Crystal, Symmetry, System, measured, Functional, Remark, Result
NaLiAsPN4, I-4, +0.75% uniaxial strain along [001], -, PET-OMAD-S (machine-learned potential), -, V/N 11 Å³ per atom
cubic SrVO3, Pm-3m, magnetic ordering: ferromagnetic, -, LDA, -, theoretical Eg 0.0 eV
BaCr2Nb2O9, Cmc21, -, -, PBE+U, -, enthalpy of formation -2.8 eV/atom
AlIn2GaO6, R3, -, -, r²SCAN, -, theoretical Eg 2.8 eV
ordered In0.5Ga0.5As, Cm, "biaxial ε∥ = -1%, (001) plane", -, PET-MAD-S 1.6 (machine-learned potential), -, V/N 25 Å³ per atom
ordered TiS1.25Se0.75, P3m1, "P3m1-ordered, unlike-pair fraction 10%", -, PBE+D3(BJ), -, D_calc 4.207 g/cm³; average nearest-neighbor distance 2.470 angstrom; length of lattice vector a 3.361 angstrom; lattice parameter c 23.75 angstrom
RuCoZnSi, F-43m, under 6 GPa pressure, -, GGA-PBE, -, avg. Fermi velocity vF 3.241 10⁵ m/s; spin polarization near EF -54.79 %; maximum site-projected spin moment 1.113 μB
marcasite-type FeSe2, Pnnm, +1% biaxial strain in the (010) plane, -, GGA-PBE, -, ΔE vs. the undeformed cell 2.846 meV atom⁻¹; half-trace of the in-plane stress tensor (compression negative) 2.817 GPa
YSiGeNbS8, I-4m2, "biaxial ε∥ = -1%, (001) plane", -, LDA, -, theoretical Eg (direct) 0.816 eV
BaMgMoWO8, I-4, -, -, r²SCAN, -, theoretical Eg 3.7 eV
Ti2Nb3VN6, Cm, "biaxial ε∥ = -3%, (001) plane", -, GGA-PBE, -, length of lattice vector a 9.446 angstrom; lattice constant b 4.186 angstrom; lattice parameter c 6.226 angstrom; D_calc 7.203 g/cm³; average nearest-neighbor distance 2.063 angstrom; distance from nitrogen to the closest atom in its first coordination shell 2.005 angstrom
VCr3N4, Pmmm, -, -, PET-OMat-S (machine-learned potential), not the ground state, enthalpy of formation -0.6 eV/atom
In3PAs2, P3m1, -, -, r²SCAN+rVV10, -, B0 64 GPa
Ni2NBr, P-4m2, constrained to the Ni2NCl lattice, -, LDA, -, N(E) within ~0.2 eV of EF 0.789 states/eV per atom; avg. Fermi velocity vF 1.910 10⁵ m/s
SnSi13, R3, -, -, r²SCAN, -, enthalpy of formation 0.0 eV/atom
ScAuGe, P63mc, "biaxial ε∥ = +2%, (11-20) plane", -, r²SCAN, -, lattice strain Δd/d0 of the (11-20) planes -1.802 %
Ga2LuAlO6, R3, -, -, GGA-PBE, -, D_calc 6.889 g/cm³; average nearest-neighbor distance 1.958 angstrom; length of lattice vector a 5.186 angstrom; lattice parameter c 13.58 angstrom; mean distance d_avg of the 6 nearest atoms from the Lu site 2.248 angstrom
AuCuSn2, P-31m, "under uniaxial strain of +2.4% in the [1-100] direction, other dimensions fixed", -, GGA-PBEsol, -, average nearest-neighbor distance 2.696 angstrom; distance from tin to the closest atom in its first coordination shell 2.767 angstrom; longest center-to-vertex distance in the Sn coordination polyhedron 2.859 angstrom
RhCuAl4, P4/mmm, -, -, WC, -, N(E) within ~0.2 eV of EF 0.473 states/eV per atom
YMgGe, Cmcm, -, -, LDA, -, V/N 21 Å³ per atom
cubic Cs3AlF6, Fm-3m, "+1% uniaxial strain along [110], other dimensions held", -, r²SCAN, without LO-TO splitting, ω_max(Γ) 566 cm-1
In2GaAs3, I-4m2, -, -, GGA-PBE, doubtful, stiffness matrix element C44 36.21 GPa; Poisson's ratio (Voigt–Reuss–Hill average) 0.276; empirical-model Hv 4.118 GPa; longitudinal acoustic velocity (polycrystalline average) 4.096 km s⁻¹; polycrystalline transverse sound velocity 2.279 km s⁻¹; elastic Debye temperature θD 249.9 K
2H-Ag, -, -, -, GGA-PBEsol, -, ρλ figure of merit for c-axis transport 8.925 10⁻¹⁶ Ω m²
B5P3As2, R3m, -, -, GFN1-xTB (tight binding), -, hole effective mass (harmonic mean over directions) 0.221 m_e; GH 132.7 GPa; polycrystalline Young's modulus (Hill) 312.3 GPa; stiffness matrix element C11 353.4 GPa; stiffness matrix element C12 73.37 GPa
CsCl-type TaMo, -, "biaxial ε∥ = +0.5%, (111) plane", -, SevenNet-l3i5 (machine-learned potential), -, lowest zone-centre optic mode frequency (negative when imaginary) 154.4 cm-1
B2 RuAl, -, "biaxial ε∥ = +0.5%, (111) plane", -, PET-MAD-S 1.6 (machine-learned potential), -, ΔE vs. the undeformed cell 0.808 meV atom⁻¹; half-trace of the in-plane stress tensor (compression negative) 1.965 GPa
YAl3O6, R-3, -, -, GGA-PBEsol, doubtful, hole effective mass (harmonic mean over directions) 1.219 m_e
Ag3AsS3, R3c, +1.5% strain applied along the [0001] axis, unstrained Ag3AsS3 (R3c): volume 20.98 Å³/atom (diffraction), SevenNet-l3i5 (machine-learned potential), doubtful: it relaxed to a cell whose proportions differ from the given one's by over 8%, V/N 23 Å³ per atom
NaCrSe2, R-3m, "under biaxial strain of +3% in the (0001) plane, other dimensions fixed", "unstrained NaCrSe2 (R-3m): saturation moment per atom 0.75 μB (single crystal, in a saturating field, 2 K, SQUID magnetometry)", r²SCAN, -, magnetic moment 0.8 μB/atom
CuScF4, Cmmm, under 1 GPa pressure, -, GGA-PBEsol, -, length of lattice vector a 6.698 angstrom; lattice constant b 7.293 angstrom; lattice parameter c 3.226 angstrom; D_calc 3.887 g/cm³; average nearest-neighbor distance 2.029 angstrom; mean distance d_avg of the 6 nearest atoms from the Sc site 2.032 angstrom
ordered AlIn0.5Ga0.5O3, P-3m1, -, -, MACE-MPA-0 (machine-learned potential), -, V/N 11 Å³ per atom
HfV3C4, C2/m, -, -, PET-OMat-S (machine-learned potential), -, V/N 10 Å³ per atom